{"formula": "La2YScP4", "sg": "P2/m", "xc": "r²SCAN", "CIELAB lightness": 65, "a*": 0.00, "colour coordinate b*": -1, "C* value in CIELAB color space": 1}
{"formula": "Rb3NaMn2Br8", "sg": "P-3m1, #164", "xc": "r²SCAN+U+rVV10", "magnitude of CQ(Mn) [MHz]": 26.7, "highest NQR transition frequency for Mn [MHz]": 8.02}
{"formula": "Zr4InBi2", "sg": "I-42d", "xc": "r²SCAN", "⟨q_Bader⟩(Zr) [e]": 1.08, "⟨q_Bader⟩(In) [e]": -1.41, "⟨q_Bader⟩(Bi) [e]": -1.45}
{"formula": "BaGa2Si2O8", "sg": "C2/c", "experiment": "volume 14.71 Å³/atom (diffraction)", "xc": "r²SCAN", "V/N [Å^3/atom]": 14.8}
{"formula": "NbRuGe", "sg": "P-62m", "xc": "r²SCAN", "magnitude of CQ(Ru) [MHz]": 22.7, "highest NQR transition frequency for Ru [MHz]": 6.68}
{"formula": "Fr2LiYbCl6", "sg": "Fm-3m, #225", "xc": "r²SCAN+rVV10", "absolute VBM↑–VBM↓ separation [eV]": 0.08}
{"formula": "BaLa2CoO5", "sg": "Immm, #71", "xc": "r²SCAN+U", "magnitude of CQ(La) [MHz]": 54.1, "highest NQR transition frequency for La [MHz]": 11.2, "principal component of the electric field gradient at the cobalt site [×10²¹ V/m²]": 10.6, "EFG asymmetry (Co)": 0.57, "magnitude of CQ(Co) [MHz]": 108, "highest NQR transition frequency for Co [MHz]": 22.3}
{"formula": "Hf6Zn6O", "sg": "Fd-3m", "xc": "r²SCAN", "wavelength of the dip in R(λ) [nm]": 690, "reflectance R(λ_dip) [%]": 49}
{"formula": "NiSeO3·2H2O", "sg": "P21/c, #14", "xc": "r²SCAN+U shifted to the HSE06 gap", "direct absorption onset at α = 1 μm⁻¹ [eV]": 5.54, "calculated offset of the absorption onset above the band gap [eV]": 0.04, "direct absorption onset at α = 10 μm⁻¹ [eV]": 5.85, "optical absorption coefficient for vertical transitions at a wavelength of 589 nm [per μm]": 0.00, "photovoltaic efficiency limit of a 0.5 μm film from direct optical transitions [%]": 0.0}
{"formula": "MgGaBr3", "sg": "Pnma, #62", "xc": "r²SCAN+rVV10", "nearest-neighbour bond length d(Mg–Br) [Å]": 2.61, "nearest-neighbour bond length d(Ga–Br) [Å]": 2.87}
{"formula": "TeO3", "sg": "Pnma", "xc": "r²SCAN", "me* along b [m0]": 0.61, "conduction-band effective mass along a [m0]": 0.66, "electron effective mass me* along the c direction [m0]": 0.73}
{"formula": "Rb2LiVI6", "sg": "C2/m, #12", "xc": "HSE", "calculated direct band gap [eV]": 1.71, "calculated Eg (with SOC) [eV]": 1.58}